First-principles data

- triclinic Al₃B₃N₃P₂As (P1): DFT (PBEsol) mean atomic volume 11.8 Å³/atom
- cubic Pd₇Ge (Fm3̄m), +1.2% biaxial strain in the (001) plane: DFT (PBEsol) mean atomic volume 14.6 Å³/atom
- orthorhombic Ga₂InScSe₆ (Imm2): MACE-MPA-0 (machine-learned potential) mean atomic volume 26.4 Å³/atom
- BaLiBi (P63/mmc): WC mean atomic volume 32.3 Å³/atom
- hexagonal SnInCa (P6₃/mmc): PET-OMat-S (machine-learned potential) mean atomic volume 27.8 Å³/atom
- tetragonal PdCoLaSb₂ (P4/nmm): DFT (r2SCAN) mean atomic volume 21.0 Å³/atom
- monoclinic PbHgMg₄Se₄Te₂ (Cm), +1.5% biaxial strain in the (010) plane: DFT (PBEsol) mean atomic volume 30.6 Å³/atom
- tetragonal Zr₂Ti₂O (P4/mmm): OFR2 mean atomic volume 16.4 Å³/atom
- orthorhombic MoV₂O₈ (Cmm2), -1.5% uniaxial strain along [100]: PBEsol+U mean atomic volume 12.9 Å³/atom [experiment: unstrained MoV2O8 (Cmm2): volume = 13.18 Å³/atom (diffraction)]
- hexagonal AuSrAs (P6̄m2), at 1 GPa: PET-MAD-S 1.6 (machine-learned potential) mean atomic volume 24.4 Å³/atom
- orthorhombic PtCoRuNb (Pmmm), +1.5% biaxial strain in the (001) plane: PET-OMat-S (machine-learned potential) mean atomic volume 14.6 Å³/atom
- hexagonal Cu₃Ca₃As₂Sb (P6̄2m): MACE-MPA-0 (machine-learned potential) mean atomic volume 20.1 Å³/atom
- tetragonal Al₅Ag₂Ta (I4/mmm): DFT (r2SCAN) mean atomic volume 16.3 Å³/atom
- hexagonal RuB (P6̄m2), +1.6% uniaxial strain along [11-20]: optB88-vdW mean atomic volume 10.4 Å³/atom
- orthorhombic LiSb₃O₄Br₂ (Amm2), +1% biaxial strain in the (100) plane: r2SCAN+D4+SOC mean atomic volume 17.6 Å³/atom
- tetragonal Al₉NiRu₂Ta₄ (P4mm): hybrid DFT (HSE06) mean atomic volume 15.1 Å³/atom